Calculated properties

Sc2BN3 in P-3m1
functional: WC
remark: doubtful: the gap is so narrow that the bands may be crossed or inverted
calculated band gap: 0.03 eV

tetragonal Hf$_{2}$O$_{9}$SnSr$_{3}$ in No. 123, at 7.5 GPa
functional: DFT (PBE)
volume: 13.5 Å³ per atom

ReSSe in R3m
functional: r2SCAN meta-GGA
density of states within about 0.2 eV of the Fermi level: 0.973 states/eV per atom
mean Fermi velocity: 2.280 10⁵ m/s

tetragonal KLiO in No. 139
functional: DFT-LDA
mean electron mass: 0.48 electron masses

monoclinic As$_{2}$I$_{2}$MoTa in No. 8
functional: PBE+D3(BJ)
shortest distance from Mo to its first shell of neighbours: 2.551 Å
longest distance from Mo to its first shell of neighbours: 2.774 Å

rhombohedral Ni$_{3}$TeO$_{6}$ (trinickel tellurate) in No. 146, under biaxial strain of -3% in the (0001) plane
functional: SCAN
net moment: 0.20 μB per atom

rhombohedral Cl$_{2}$CuNa in No. 166, same cell size and shape as NaCuBr$_{2}$
functional: r2SCAN+rVV10
mean electron mass: 0.36 electron masses

BaIn4Sn3 in P4/mmm
functional: SCAN
remark: doubtful: it includes the strain energy of another functional's geometry
energy of formation: -0.23 eV per atom

rhombohedral BaCdS$_{2}$ in No. 166, at 6 GPa
functional: PBE0@PBE
calculated band gap: 3.75 eV

rhombohedral Co$_{3}$Li$_{2}$O$_{8}$Ta in No. 166
functional: DFT (PBE)
hole mass (harmonic mean over directions): 2.597 m_e

rhombohedral Co$_{3}$GePtSi$_{3}$ in No. 146
functional: r2SCAN meta-GGA
density of states within about 0.2 eV of the Fermi level: 0.442 states/eV per atom

orthorhombic LaAlO$_{3}$ (lanthanum aluminium oxide) in No. 74, under uniaxial strain of +1% in the [001] direction
functional: DFT (PBEsol)
energy relative to the unstrained cell: 0.984 meV/atom
uniaxial stress, positive in tension: 3.152 GPa

hexagonal Ag$_{4}$Al$_{5}$Cu in No. 187, under uniaxial strain of -0.75% in the [0001] direction
functional: DFT (PBEsol)
lattice constant a: 2.908 Å
lattice constant c: 21.36 Å
density: 6.688 g/cm³
mean distance to the nearest neighbour: 2.695 Å
shortest distance from Cu to its first shell of neighbours: 2.545 Å
longest distance from Cu to its first shell of neighbours: 2.545 Å

HfZr2NbO8 in P-4m2
functional: DFT (PBEsol)
volume: 10.8 Å³ per atom

LaSc3N4 in Cmmm, P-1 order
functional: DFT (PBE)
volume: 13.3 Å³ per atom

hexagonal PtRu$_{2}$ in No. 189
functional: TPSS
density of states within about 0.2 eV of the Fermi level: 1.176 states/eV per atom

Cs2SrV4O12 in P4/mmm, at 3 GPa
functional: DFT-LDA
calculated band gap: 2.58 eV

2H-germanium
functional: SevenNet-l3i5 (machine-learned potential)
remark: without LO-TO splitting
top optical phonon: 220 cm⁻¹
expt.: highest zone-centre phonon = 299 cm⁻¹ (4-layer polytype, powder, Raman)

rhombohedral AlInO$_{3}$ in No. 160, under biaxial strain of -2.25% in the (10-10) plane
functional: DFT (PBE)
lattice constant c: 17.74 Å
density: 5.741 g/cm³
mean distance to the nearest neighbour: 1.930 Å
shortest distance from Al to its first shell of neighbours: 1.866 Å
longest distance from Al to its first shell of neighbours: 1.910 Å
strain normal to the (10-10) plane: 2.157 %

W4MoN5 in P-6m2
functional: LDA (VWN)
density of states within about 0.2 eV of the Fermi level: 0.535 states/eV per atom

CuGaSe2 in P4/mmm
functional: DFT (PBEsol)
density of states within about 0.2 eV of the Fermi level: 0.401 states/eV per atom
mean Fermi velocity: 7.607 10⁵ m/s

hcp copper, +3% uniaxial deformation along [11-20], cell otherwise fixed
functional: EAM (force field)
energy relative to the unstrained cell: 6.125 meV/atom
uniaxial stress, positive in tension: 5.278 GPa

rhombohedral GaO$_{4}$ScZn in No. 160
functional: CHGNet 0.3.0 (machine-learned potential)
lowest optical phonon at the zone centre (negative if imaginary): 88.22 cm⁻¹

trigonal C$_{2}$MoSi in No. 156, under uniaxial strain of +3% in the [0001] direction
functional: r2SCAN meta-GGA
remark: without LO-TO splitting
top optical phonon: 785 cm⁻¹